Simulation summary

NbS2 (R-3m, #166) by r²SCAN+D3(BJ) → volume 19.8 Å³/atom
LaMo5 (P4/mmm, #123) by PET-OMat-S (machine-learned potential) → volume 18.3 Å³/atom
Al4As3Sb (Pmm2), +1% biaxial strain in the (001) plane by PET-OMAD-S (machine-learned potential) → volume 24.6 Å³/atom
Li3H3I2ClBr3 (Cm, #8), +0.5% (001) biaxial strain by AM05 → volume 26.8 Å³/atom
RbZnInBr6 (P312, #149) by DFT (PBEsol) → volume 34.3 Å³/atom
Ga4AlP4Sb (Imm2, #44) by DFT (LDA) → volume 21.2 Å³/atom
L12 TiPt3 (Pm-3m, #221) by r²SCAN-L → volume 15.4 Å³/atom; vs experiment: volume = 14.80 Å³/atom (diffraction)
kotulskite (PdTe) (P63/mmc) by PET-OMat-S (machine-learned potential) → volume 22.0 Å³/atom; vs experiment: volume = 21.17 Å³/atom (diffraction)
Y2ScAlO6 (R-3, #148) by r²SCAN+rVV10 → volume 11.2 Å³/atom
Zr3ScIn2Al2 (I4mm, #107) by PET-MAD-S 1.6 (machine-learned potential) → volume 20.6 Å³/atom
Ga4AlSbAs4 (R3m) by MACE-MPA-0 (machine-learned potential) → volume 24.7 Å³/atom
ZrRu4Al3 (P4/mmm, #123) by TM → volume 14.2 Å³/atom
A15 V3Sn (Pm-3n, #223) by hybrid DFT (HSE06) → volume 14.8 Å³/atom; vs experiment: volume = 15.23 Å³/atom (diffraction)
SiSn (Pmma, #51), +2.4% (001) biaxial strain by vdW-DF-C09 → volume 27.9 Å³/atom
Hf2CuH2 (I4/mmm) by DFT (PBEsol) → volume 11.7 Å³/atom
HfPtNiZn (F-43m, #216) by DFT (LDA) → volume 14.5 Å³/atom